First-principles data

Mn₂As in P4/nmm was studied in DFT (r2SCAN), where its Fermi-level DOS projected onto Mn 3d orbitals (per eV per Mn atom) equals 0.47, its Fermi-level DOS projected onto As 4s orbitals (per eV per As atom) equals 0.006 and its Fermi-level DOS projected onto As 4p orbitals (per eV per As atom) equals 0.17. Ni₂TiSn in Fm-3m was studied in DFT (r2SCAN), where its formation enthalpy equals -0.43 eV atom⁻¹. In experiments on it, the formation enthalpy is -187 kJ/mol (298 K, direct reaction calorimetry).